DFT results

HgMg4Se2Te3 (space group R3m, #160) by DFT-HSE06 → calculated band gap 1.56 eV
BaPbUCoO6 (space group P4/nmm, #129) by DFT-PBEsol (remark: doubtful) → calculated band gap 0.00 eV
Mn2SbBi (space group R-3m), on the lattice of Sc2SbBi by rSCAN → calculated band gap 0.00 eV
gittinsite (CaZrSi2O7) by DD-r²SCANH → calculated band gap 8.18 eV
LuIn3C3 (space group P63/mmc, #194) by DFT-HSE06 → calculated band gap 0.99 eV
In6N4PAs (space group P3m1, #156), -2% biaxial strain in the (0001) plane by DFT-r2SCAN → calculated band gap 0.00 eV
CuRhF6 (space group P-31c) by DFT-HSE06 → calculated band gap 0.97 eV
Sr2TiO3F2 (space group P4/nmm, #129) by DFT-PBEsol → calculated band gap 2.26 eV [experiment: band gap 3.36 eV (powder, 295 K, diffuse reflectance)]
TiPd2Al (space group P63/mmc, #194) by DFT-HSE06 → calculated band gap 0.00 eV
Sr2Sc2O5 (space group P4/mmm), -2.25% biaxial strain in the (100) plane by DFT-HSE06 → calculated band gap 3.60 eV
HfOI2 (space group R3m), at 1 GPa by HSE06+D3 → calculated band gap 1.87 eV
NaAgC2 (space group P42/mmc) by TASK → calculated band gap 2.29 eV
CsGeBiI6 (space group P-31m) by RS-DDH+SOC → calculated band gap 0.50 eV
LaTaN2O (space group Fmmm, #69), +1% biaxial strain in the (100) plane by B3PW91 → calculated band gap 2.00 eV [experiment: unstrained LaTaN2O (perovskite): optical gap 2.0 eV (powder, from absorption onset wavelength, diffuse reflectance)]
NaBrF2 (space group R-3m, #166) by GLLB-SC → calculated band gap 3.63 eV
rutile stannic oxide (space group P42/mnm, #136) by DFT-HSE06 → calculated band gap 2.90 eV [experiment: band gap 3.7 eV (rutile, 0 K)]